compound	space group	case	functional	remark	result	expt.
TiAlN2	P4/mmm	(110) face	r²SCAN	-	electron work function 2.4 eV	-
Nb4Tl4O13	F-43m	-	r²SCAN	-	bulk elastic modulus 143 GPa	-
SnGd2Se5	Pbam	-	HSE	-	theoretical minimum direct band gap 0.15 eV	-
CuIrHf	Cmcm	-	r²SCAN	-	enthalpy of formation -0.7 eV/atom	-
BiK3Te3	P213	(100) face	r²SCAN	-	surface energy σ 0.2 J/m2	-
Ru3MoP2	Pmc21	-	r²SCAN	-	average volume per atom 13 Å^3/atom	-
alpha-W2HfO8	-	start: r²SCAN	GW (G₀W₀@r²SCAN)	-	theoretical band gap E_g 6.3 eV	-
ZnMg2Se2S	Cmc21	-	r²SCAN+rVV10	-	total magnetic moment per atom 0.0 μB/atom	-
Cu8Ag	I4/mmm	(301) surface	r²SCAN	-	surface energy σ 1.4 J/m2	-
HgGe15Si16S48	P1	-	r²SCAN+D4	-	total magnetic moment per atom 0.0 μB/atom	-
Co5Fe6Mn	Cmmm	isolated Sc impurity	r²SCAN	-	ΔH_sol(Sc) 0.33 eV; Sc dissolution enthalpy under solute-saturated conditions 0.81 eV; relaxation volume of the Sc solute 7.3 Å3	-
Nb4Bi5KO18	Cm	(010) face	band alignment in G0W0 (on r²SCAN's bands)	from the mean of two faces 2.6 eV apart	IP (G0W0) 6.63 eV; EA (G0W0, most stable surface) 2.40 eV	-
Sn5Ni6Y3	Immm	element: Sn	r²SCAN	-	site-to-site spread in ¹¹⁹Sn isomer shift (δ_max − δ_min) 0.31 mm/s; ¹¹⁹Sn quadrupole splitting 1.50 mm/s	-
V2CrCsO7	P2/c	-	r²SCAN+U	the magnetic order is undecided	total magnetic moment per atom 0.3 μB/atom	-
Rb3GeSe3	C2/c	(010) face	r²SCAN+rVV10	-	surface energy σ 0.3 J/m2	-
K3SbSeS3	Cmc21	(010) surface	r²SCAN	-	surface energy σ 0.2 J/m2	-
ZnWF6	R-3	-	r²SCAN	the magnetic order is undecided	total magnetic moment per atom 0.0 μB/atom	-
AlScO3	Pm-3m	-	r²SCAN	-	bulk elastic modulus 224 GPa	AlScO3 (Pnma): bulk modulus 218 GPa (isothermal equation of state from diffraction to 5.2 GPa)
Sr3Ni2Ga3	C2/m	(001) surface	r²SCAN	on the Sr side of (001), O next to Sr, H to Ni	E_FS(H2O dissociation, adjacent fragments, r²SCAN) -2.59 eV	-
CdSrK2Sb2	Pmc21	-	the study of doping limits (r²SCAN+rVV10, against HSE06's band edges)	-	n-type doping limit below the conduction band minimum -0.26 eV; VBM-referenced Fermi energy at the hole-doping limit -0.12 eV	-
Bi12YO20	I23	-	r²SCAN	-	average volume per atom 16 Å^3/atom	-
Pd2YSi2	I4/mmm	-	GGA-PBEsol	-	bulk elastic modulus 145 GPa	-
CsErCdTe3	Cmcm	-	HSE06+D3	4f levels left out	theoretical band gap E_g 2.1 eV	-
Bi2MnTe4	R-3m	-	HSE06+D3	-	bulk modulus calculated with the HSE06 hybrid functional 45 GPa; shear modulus calculated with the HSE06 hybrid functional 26 GPa; Young's modulus E from the HSE06 hybrid functional 66 GPa	-
Mo2V2O11	Pnma	-	r²SCAN+U	-	total magnetic moment per atom 0.0 μB/atom	-
Ga3Co8Mn4Ge	R-3m	-	r²SCAN	-	shear modulus 106 GPa; Young modulus 269 GPa	-
CdKAsO4	Pnma	(100) face	r²SCAN	-	surface energy σ 0.6 J/m2	-
ThIr5	P6/mmm	-	r²SCAN	-	shear modulus 105 GPa; Young modulus 278 GPa	-
Ga3Fe2Mn4	I4/mmm	-	r²SCAN	-	enthalpy of formation -0.1 eV/atom	-
Mo8Ga15InO48	Fmm2	-	r²SCANh	-	average volume per atom 10 Å^3/atom	-
Al2MnO4 spinel	-	neutral vacancy on the O sublattice	r²SCAN	-	net moment change per monovacancy (ΔM_vac) 0.00 Bohr magnetons	-
cubic SnCa2	-	-	r²SCAN	-	theoretical band gap E_g 0.9 eV	SnCa2 (PbCl2 type, Pnma): band gap 0.9 eV